Calculated properties

Task: estimate the PBEsol0 result for ordered Cs₀.₂₅Rb₀.₇₅I (space group Pm-3m).
Answer: computed band gap 5.5 eV

Task: estimate the r2SCAN result for the Al-Ta-Ru compound Al₂TaRu₃ (space group P4/mmm) (remark: without LO-TO splitting).
Answer: top optical phonon 383 cm-1

Experiment gives RuSi (P213) a band gap of 0.26 eV (electrical transport).
Q: What does HSEsol give for B20 ruthenium monosilicide?
A: The computed band gap is 0.8 eV.

Q: What does PET-OMAD-S (machine-learned potential) give for cadmium cyanamide (space group R-3m)?
A: The shear modulus (Hill average) is 21.58 GPa, the Young's modulus (Hill average) is 60.06 GPa, the elastic constant C11 is 113.2 GPa, the elastic constant C12 is 58.33 GPa, the elastic constant C13 is 76.60 GPa and the elastic constant C33 is 247.5 GPa.

Q: What does PBE give for WMo2Ru (space group Fm-3m)?
A: The elastic constant C44 is 110.3 GPa, the Poisson's ratio (Hill average) is 0.351, the longitudinal speed of sound in a polycrystal is 5.522 km/s, the transverse speed of sound in a polycrystal is 2.643 km/s and the elastic Debye temperature is 354.9 K.

Task: estimate the PBEsol result for the Ag-Sn compound Ag₂Sn (space group R-3m).
Answer: phonon-limited resistivity at 300 K 9 μΩ cm

When unstrained GaP (zincblende, F-43m) is measured, the bulk modulus is 87.4 GPa (EXAFS).
Q: What does PBEsol give for gallium phosphide (+0.8% isotropic strain within the (001) plane)?
A: The bulk modulus is 82 GPa.

In the lab, unstrained ZnTe (F-43m) shows an electron mass of 0.12 m_e (weighted average over directions).
Q: What does PBEsol give for ZnTe (space group F-43m) (-3.6% biaxial strain in the (001) plane, other dimensions held)?
A: The mean electron mass is 0.10 m_e.

Q: What does optB86b-vdW give for YSeH (space group P-6m2) (uniaxial strain ∥ [11-20]: +0.8%)?
A: The volume is 16 Å³/atom.

Task: estimate the PET-OMAD-S (machine-learned potential) result for the calcium lead telluride Ca₃PbTe₄ (space group Pm-3m).
Answer: bulk modulus 40 GPa

Task: estimate the GW (G₀W₀@PBE) result for ordered Si₀.₅Sn₀.₅ (space group P-6m2).
Answer: computed band gap 0.5 eV

As measured, AgAl (R-3m) has a volume of 17.18 Å³/atom (diffraction).
Q: What does rev-vdW-DF2 give for AgAl (space group I41/amd)?
A: The volume is 17 Å³/atom.

Q: What does PET-OMAD-S (machine-learned potential) give for beryllium hydride (space group P4₂/mnm)?
A: The elastic constant C11 is 100.2 GPa, the elastic constant C12 is 101.7 GPa, the elastic constant C13 is 56.32 GPa, the elastic constant C33 is 228.5 GPa and the elastic constant C44 is 50.92 GPa.

Task: estimate the PET-MAD-S 1.6 (machine-learned potential) result for ordered CdS₀.₅Se₀.₅ (space group P-4m2) (uniaxial strain ∥ [001]: +1%).
Answer: mean lattice thermal conductivity at 300 K 9.431 W/(m K), lattice thermal conductivity across the c axis at 300 K 9.289 W/(m K), lattice thermal conductivity along the c axis at 300 K 9.715 W/(m K) and mean lattice thermal conductivity at 300 K with a single isotope of each element 9.736 W/(m K)

Task: estimate the r2SCAN result for anti-NiAs-type niobium nitride (+1% isotropic strain within the (0001) plane) (remark: without LO-TO splitting).
Answer: top optical phonon 654 cm-1

Measurements on MoP (P-6m2) find a volume of 14.35 Å³/atom (diffraction).
Task: estimate the PBEsol result for molybdenum phosphide (space group P-6m2).
Answer: volume 14 Å³/atom